Computed values

* TiCo6Ge4Si2 (#187): PBEsol volume 12.2 Å³/atom
* 6R-calcium disilicide (#166): MACE-MPA-0 (machine-learned potential) volume 21.6 Å³/atom; vs lab value: CaSi2 (P-3m1): volume = 22.25 Å³/atom (diffraction)
* TaTiSi2 (#47): PBEsol volume 14.8 Å³/atom
* alpha′-Ag3In, +2% uniaxial strain along [001]: MACE-MPA-0 (machine-learned potential) volume 19.1 Å³/atom; vs lab value: unstrained Ag3In (Pm-3m): volume = 17.79 Å³/atom (diffraction)
* MgSr2TeO6 (P4/mmm), at 2 GPa: LDA volume 12.3 Å³/atom
* PdPtSi2 (#31): PBEsol volume 14.7 Å³/atom
* hcp metallic rhodium: PBE volume 14.1 Å³/atom; vs lab value: Rh (Fm-3m): volume = 13.75 Å³/atom (diffraction)
* CaPbTi2O6 (#123): PBEsol volume 11.7 Å³/atom